crystal  symmetry  theory  volume [Å^3/atom]  measured
Ni4SrZn8  I4/mmm  DFT (r2SCAN)  14.2  -
Mo3Na2O12Zr  C2/c  DFT (r2SCAN)  12.5  volume = 12.60 Å³/atom (diffraction)
Cl6CrIn2Zn  Cm  r2SCAN+U+rVV10  26.2  -
As4Ba8F2O  I4/mmm  r2SCAN+rVV10  30.9  -
Al4Pd3Ru  P4/mmm  DFT (r2SCAN)  13.9  -
MgNiPt2  Cmmm  DFT (r2SCAN)  14.1  -
CuSrTbTe3  Cmcm  r2SCAN+rVV10  29.4  -
Br6CdKNp  P-31c  r2SCAN+U  37.0  -
CuPd4Pt7  P-3m1  DFT (r2SCAN)  14.9  -
Ag4In9Sc11  Cmmm  DFT (r2SCAN)  21.6  -
La3Pd3Au2  P-62m  DFT (r2SCAN)  23.6  -
AgIn3La2Pt2Y  Amm2  DFT (r2SCAN)  23.8  -
La2Ir2CuSi3  Amm2  DFT (r2SCAN)  18.8  -
Br6CaKMn  P-31c  r2SCAN+U+rVV10  32.9  -
Ti3MnRh2Ga3  P-62m  DFT (r2SCAN)  14.4  -
Cl9Mg2PuRb3  P-3m1  r2SCAN+U  28.3  -